{"formula": "cubic GaLi3", "sg": "No. 225", "case": "-3.6% biaxial strain in the (110) plane", "xc": "MS2", "atomic volume [Å³ per atom]": 15}
{"formula": "rhombohedral NiBa2Ge", "sg": "No. 160", "xc": "optB86b-vdW", "atomic volume [Å³ per atom]": 34}
{"formula": "α-Ta2C", "case": "+1.6% biaxial strain in the (11-20) plane", "observed": "unstrained Ta2C (P-3m1): volume = 13.77 Å³/atom (293 K, diffraction)", "xc": "DFT-PBEsol", "atomic volume [Å³ per atom]": 14}
{"formula": "orthorhombic CuRhZr4", "sg": "No. 65", "xc": "DFT (r2SCAN)", "atomic volume [Å³ per atom]": 19}
{"formula": "ScN", "sg": "P-6m2", "observed": "ScN (Fm-3m): volume = 10.94 Å³/atom (diffraction)", "xc": "hybrid DFT (HSE06)", "atomic volume [Å³ per atom]": 12}
{"formula": "rhombohedral Pt2PdSb2", "sg": "No. 166", "case": "+2% uniaxial strain along [1-100]", "xc": "hybrid DFT (HSE06)", "atomic volume [Å³ per atom]": 20}
{"formula": "tetragonal AlHfSc2C", "sg": "No. 123", "xc": "MS1", "atomic volume [Å³ per atom]": 18}
{"formula": "rhombohedral Al2In2P3As", "sg": "No. 160", "xc": "GFN1-xTB (tight binding)", "atomic volume [Å³ per atom]": 24}
{"formula": "orthorhombic Mo3Nb2Ti", "sg": "No. 35", "case": "+1.2% biaxial strain in the (100) plane", "xc": "DFT (r2SCAN)", "atomic volume [Å³ per atom]": 17}
{"formula": "orthorhombic AlLi2", "sg": "No. 65", "xc": "DFT-PBEsol", "atomic volume [Å³ per atom]": 16}
{"formula": "InGa2AlSb4", "sg": "I-4", "case": "+2% uniaxial strain along [110]", "xc": "r2SCAN+SOC", "atomic volume [Å³ per atom]": 31}
{"formula": "Pb3SSeTe", "sg": "P3m1", "xc": "PET-OMat-S (machine-learned potential)", "remark": "doubtful: it relaxed to a cell whose proportions differ from the given one's by over 8%", "atomic volume [Å³ per atom]": 40}
{"formula": "ScPd4CuGa2", "sg": "P4/mmm", "xc": "DFT (r2SCAN)", "atomic volume [Å³ per atom]": 15}
{"formula": "wurtzite ZnS", "sg": "P63mc", "observed": "volume = 19.81 Å³/atom (diffraction)", "xc": "DFT (r2SCAN)", "atomic volume [Å³ per atom]": 20}
{"formula": "zinc-blende MgSe", "sg": "No. 216", "case": "+2.4% biaxial strain in the (111) plane", "xc": "DFT (r2SCAN)", "atomic volume [Å³ per atom]": 27}
{"formula": "trigonal Mg5CaP4", "sg": "No. 164", "xc": "PET-OMAD-S (machine-learned potential)", "atomic volume [Å³ per atom]": 20}
{"formula": "tetragonal Ti2Si", "sg": "No. 140", "xc": "r2SCAN-L", "atomic volume [Å³ per atom]": 15}
{"formula": "TiSnPtS6", "sg": "R3", "case": "at 6 GPa", "xc": "r2SCAN+D3(BJ)", "atomic volume [Å³ per atom]": 18}
{"formula": "trigonal PbKCsF6", "sg": "No. 156", "case": "-3% biaxial strain in the (0001) plane", "xc": "SevenNet-0 (machine-learned potential)", "atomic volume [Å³ per atom]": 19}
{"formula": "trigonal Zn3Hg2CdS6", "sg": "No. 156", "xc": "DFT-PBEsol", "atomic volume [Å³ per atom]": 22}
{"formula": "rhombohedral TaK3SeTe3", "sg": "No. 160", "xc": "DFT-PBEsol", "atomic volume [Å³ per atom]": 36}
{"formula": "InAuSb2", "sg": "Pmm2", "xc": "DFT (LDA)", "atomic volume [Å³ per atom]": 24}
{"formula": "tetragonal CoTiSi", "sg": "No. 129", "case": "at 5 GPa", "xc": "r2SCAN+rVV10", "atomic volume [Å³ per atom]": 13}
{"formula": "orthorhombic Sb4Se3", "sg": "No. 62", "case": "at 1.5 GPa", "xc": "rVV10", "atomic volume [Å³ per atom]": 30}